Computed values

α-hafnium diantimonide, cell edges c, a, b in order of increasing length; r2SCAN; lattice parameter a: 9.946 Å; unit cell dimension b: 15.054 Å; unit-cell edge length c: 3.895 Å [measured: a = 9.978, b = 14.989, c = 3.851 Å (diffraction, on the paper's own axes)]
polar orthorhombic (Pca21) ZrO2 with Al on 6.25% of the cation sites, compensating vacancies on 1.56% of the O sites and uncompensated vacancies on 1.56% of the O sites, stress-free, one quasi-random Zr30Al2O62 cell; PBEsol (remark: not checked against measurements); lattice parameter a: 5.231 Å; cell length b: 5.027 Å; unit-cell edge c: 5.045 Å